Formula & Space group & Theory & Remark & Incompressibility [GPa] & experiment \\
\hline
Mg2Rh & P-3m1, trigonal & GGA-PBEsol & - & 88 & - \\
In5N2PAs2 & R3m, rhombohedral & GGA-PBEsol & - & 73 & - \\
LiCu2Ge & Fm-3m, cubic & DFT-LDA & - & 120 & - \\
Pb5S2Se3 & I4/mmm, tetragonal & PET-OMAD-S (machine-learned potential) & - & 49 & - \\
Ba2Zn2Sb2O & P63/mmc & PET-OMAD-S (machine-learned potential) & - & 47 & - \\
Zr6NiIn2 & P-62m, hexagonal & GGA-PBEsol & - & 109 & - \\
CsCl-type TlY & Pm-3m & GGA-PBEsol & - & 61 & - \\
ReAlSn & P4/nmm, tetragonal & PET-OMAD-S (machine-learned potential) & - & 161 & - \\
Fe & Fm-3m & GGA-PBEsol & doubtful & 321 & Fe (body-centered cubic, Im-3m): bulk modulus 166.4 GPa (ultrasonic) \\
Mo4GaC2As & P-6m2, hexagonal & GGA-PBEsol & - & 216 & - \\
AgCd2AlTe4 & I-42m, tetragonal & GGA-PBEsol & - & 45 & - \\
Ba4SrAu2S7O & Cm, monoclinic & GGA-PBEsol & - & 43 & - \\
MgGa2Ge & P4/mmm & PET-OMAD-S (machine-learned potential) & - & 59 & - \\
Zr2NiAu & P4mm & SevenNet-0 (machine-learned potential) & - & 144 & - \\
Hf4CuZn & P4/mmm, tetragonal & MACE-MPA-0 (machine-learned potential) & - & 117 & - \\
Mg2AuAs & Fm-3m & GGA-PBEsol & - & 76 & - \\